compound; space group; system; functional; remark; result; experimental value
Sc2ZrPd3; P4/mmm; (110) surface, 6.8 Å film; GGA-PBEsol; -; electronic density of states near the Fermi level (within about 0.2 eV) 0.803 states/eV per atom; -
BaScCuSe3; Cmcm, orthorhombic; -; MACE-MPA-0+D3(BJ) (machine-learned potential); -; "Hill shear modulus 31.81 GPa; Hill-averaged Young's modulus 79.61 GPa; Poisson's ratio (Hill) 0.251"; -
scheelite LuVO4; -; -; HSE12s; -; "theoretical largest eigenvalue gap in the neighborhood of the Fermi level 4.441 eV; theoretical energy gap between occupied and unoccupied states 4.441 eV"; LuVO4 (I41/amd): optical gap 3.76 eV (at an unstated temperature, by optical absorption, on a single crystal)
chalcopyrite AgAlS2; -; Te-for-Al substitution, 1 in 10; HSE; doubtful; theoretical largest eigenvalue gap in the neighborhood of the Fermi level 1.141 eV; undoped AgAlS2 (I-42d): band gap 3.19 eV (single crystal, 300 K, thermoreflectance)
NbRhCoGa; I-4m2; -; SevenNet-0 (machine-learned potential); doubtful: it relaxed to a cell whose proportions differ from the given one's by over 8%; "Hill shear modulus 26.99 GPa; Hill-averaged Young's modulus 77.15 GPa; elastic stiffness c11 210.7 GPa; elastic stiffness c12 143.5 GPa; elastic stiffness c13 178.7 GPa; elastic stiffness c33 243.5 GPa"; -
Zn3Cd3SeSTe4; Cm; -; r²SCAN; -; volume 29 Å³ per atom; -
PtSeTe; P3m1; -; LDA (VWN); -; electronic density of states near the Fermi level (within about 0.4 eV) 0.382 states/eV per atom; -
Al6PAs5; Cm, monoclinic; -; GGA-PBEsol; -; "reciprocal of the direction-averaged inverse hole effective mass 0.250 m_e; Hill shear modulus 40.25 GPa; Hill-averaged Young's modulus 102.4 GPa; Poisson's ratio (Hill) 0.272; Vickers hardness (empirical model) 6.078 GPa"; -
YbCuBi; P63mc; (10-10) surface, 4.0 Å film; GGA-PBEsol; -; theoretical bandgap energy 0.0 eV; -
Rb2GeClBr3; Immm, orthorhombic; -; r²SCAN; -; "theoretical largest eigenvalue gap in the neighborhood of the Fermi level 1.237 eV; theoretical energy gap between occupied and unoccupied states 1.237 eV"; -
NiHfAs2; Pnma; (001) surface, 6.5 Å film; PBEsol+DMFT; -; "highest long-lived on-site d-electron moment in the paramagnetic (PM) phase 0.105 Bohr magnetons; largest instantaneous d-shell magnetic moment 1.016 Bohr magnetons; mass enhancement m*/m 1.171"; -
ordered Mg0.125Cd0.875S; P3m1, trigonal; Hg-for-Cd substitution (site 2 of 3), 1 in 14; GGA-PBEsol; -; ΔE_sub 0.9 eV; -
GaSeF; Pnnm, orthorhombic; nanosheet, 2 layers; r²SCAN+D3(BJ); -; E_vac − E_VBM 8.0 eV; -
Rh3Pt; I4/mmm, tetragonal; neutral O interstitial, 32-atom cell; r²SCAN; -; largest atomic shift in the host crystal 0.258 Å; -
MoCo3Al2; P4/mmm, tetragonal; In-for-Al substitution, 25% In; HSE; -; electronic density of states near the Fermi level (within about 0.4 eV) 0.279 states/eV per atom; -
Fe5Zn(010); Cmmm, orthorhombic; 5.9 Å film; GGA-PBEsol; -; surface energy per unit area 3.0 J m⁻²; -
Y2IrSi2(100); P4/mbm, tetragonal; 9.7 Å film; optB88-vdW; -; vacuum work function 3.1 eV; -
YSc2In3N6; P4/mmm, tetragonal; neutral Y vacancy, 48-atom cell; r²SCAN; -; "mean outward relaxation of the nearest neighbours around the defect 0.082 Å; largest atomic shift in the host crystal 0.093 Å"; -
Pt6CuIn; P4/mmm, tetragonal; neutral Pt vacancy (next to 4 Cu and 8 Pt), 32-atom cell; DFT-LDA; doubtful: the average over energy may be far from the value at the Fermi level itself, and can even change the other way; electronic density of states near the Fermi level (within about 0.4 eV) 0.851 states/eV per atom; -
CrIr2Rh; I-4m2, tetragonal; -; GGA-PBEsol; -; total magnetic moment per atom 0.3 Bohr magnetons per atom; -
beta-InSe; P6_3/mmc, hexagonal; Ga-for-In substitution, 1 in 16; HSE06+D3(BJ); doubtful: it includes the strain energy of another functional's geometry; ΔE_sub 0.0 eV; -
Ti4IrCu(110); P4/mmm, tetragonal; 4.2 Å film; HSE03; -; vacuum work function 4.2 eV; -
NbW2Mo; Immm, orthorhombic; -; r²SCAN; -; "electronic density of states near the Fermi level (within about 0.2 eV) 0.404 states/eV per atom; mean Fermi speed 7.816 10⁵ m/s"; -
LaMnFeSi2(100); I-4m2, tetragonal; 7.9 Å film; WC; -; "electronic density of states near the Fermi level (within about 0.2 eV) 0.761 states/eV per atom; spin polarization near the Fermi level -28.07 %; highest spin moment of any atom 2.939 Bohr magnetons"; -